ScAl<sub>2</sub>N<sub>3</sub> (P3m1), same cell size and shape as GaAl<sub>2</sub>N<sub>3</sub> / PET-OMat-S (machine-learned potential) (remark: without LO-TO splitting) / highest zone-center phonon frequency: 834 cm⁻¹
MnP-type PtSi, ε<sub>biax</sub> = +3% in the (001) plane / PBE / density of states within about 0.2 eV of the Fermi level: 0.246 states/eV per atom / energy relative to the unstrained cell: 20.42 meV/atom / mean in-plane stress, positive in tension: 6.633 GPa
Sn5Ge11 (P3m1), at 2 GPa / GFN1-xTB (tight binding) / volume: 26.0 Å³ per atom
TaMoSTe<sub>3</sub> (P3m1) / optB88-vdW / volume: 25.6 Å³ per atom
CsAsF6 (R-3) / PBE (remark: doubtful; without LO-TO splitting) / highest zone-center phonon frequency: 637 cm⁻¹
TaRuCoAl (P4mm), pressurized to 4 GPa / MACE-MPA-0 (machine-learned potential) (remark: without LO-TO splitting) / highest zone-center phonon frequency: 352 cm⁻¹
Ge2SiN4 (R3m) / GLLB-SC / hole mass (harmonic mean over directions): 0.953 m_e
InGaS<sub>2</sub> (Pm) / GW (G₀W₀@PBE) / computed band gap: 1.90 eV
GeScBiTe<sub>4</sub> (Cmme) / PET-OMat-S (machine-learned potential) / shear modulus (Hill average): 22.69 GPa / Young's modulus (Hill average): 58.01 GPa / highest zone-centre vibration of the computed cell: 228.0 cm⁻¹ / energy relative to the I-4m2 order: -6.298 meV/atom / Poisson's ratio (Hill average): 0.278 / longitudinal speed of sound in a polycrystal: 3.454 km/s
MgAg<sub>2</sub>V<sub>2</sub>F<sub>14</sub> (C2/m) / PBE+U / volume: 13.6 Å³ per atom
GeSi<sub>3</sub>O<sub>8</sub> (C2), under uniaxial strain of -2.4% in the [100] direction, other dimensions fixed / HSE06@PBE / computed smallest direct gap: 6.570 eV
Hf<sub>2</sub>Sn<sub>2</sub>S<sub>7</sub>Te (Cm), pressurized to 6 GPa / r2SCAN / computed band gap: 0.20 eV
WSeS (P-3m1) / GFN1-xTB (tight binding) / computed band gap: 1.19 eV [measured: WSeS (P3m1): optical gap = 1.89 eV (film, 1 layer, 4 K, reflectance contrast and photoluminescence)]
Cd3SSeTe (P3m1, No. 156) / PBE / lowest optical phonon at the zone centre (negative if imaginary): 27.00 cm⁻¹
Nb<sub>2</sub>O<sub>5</sub> (Cmmm), under uniaxial strain of +2% in the [001] direction / r2SCAN / hole mass (harmonic mean over directions): 2.110 m_e / energy relative to the unstrained cell: 10.83 meV/atom / uniaxial stress, positive in tension: 12.32 GPa
PtSeTe (P3m1), ε<sub>biax</sub> = -2.4% in the (10-10) plane / rev-vdW-DF2 / density of states within about 0.2 eV of the Fermi level: 0.348 states/eV per atom / energy relative to the unstrained cell: 9.666 meV/atom / mean in-plane stress, positive in tension: -2.926 GPa
SrCaCu<sub>2</sub>O<sub>4</sub> (I4/mmm), ε<sub>biax</sub> = -1% in the (001) plane / PBE / volume: 12.6 Å³ per atom
Ta<sub>3</sub>VC<sub>4</sub> (Pmmm) / vdW-DF-cx / volume: 10.6 Å³ per atom
AlInCu2 (P2/m) / PBE / bulk modulus: 78 GPa
NiAl (R-3m) / LDA (remark: without LO-TO splitting) / highest zone-center phonon frequency: 366 cm⁻¹
FeCoPtNi (Pmmm), ε<sub>biax</sub> = +2.4% in the (010) plane / EAM (force field) / energy relative to the unstrained cell: 3.730 meV/atom / mean in-plane stress, positive in tension: 1.758 GPa
Ti<sub>2</sub>Nb<sub>2</sub>CN<sub>3</sub> (Pmmm) / PBEsol / lattice constant a: 3.054 Å / lattice constant b: 4.311 Å / lattice constant c: 6.134 Å / density: 6.901 g/cm³ / mean distance to the nearest neighbour: 2.147 Å / shortest distance from Nb to its first shell of neighbours: 2.134 Å
Ga2InN3 (P63mc) / PBE / density: 6.234 g/cm³ / mean distance to the nearest neighbour: 1.993 Å / lattice constant a: 3.334 Å / lattice constant c: 16.40 Å / mean distance from the In site to its 4 nearest neighbours: 2.131 Å
AlN, same cell size and shape as GaN / PBEsol (remark: without LO-TO splitting) / highest zone-center phonon frequency: 651 cm⁻¹ [measured: AlN (F-43m): highest zone-centre phonon = 646 cm⁻¹ (film, infrared spectroscopic ellipsometry)]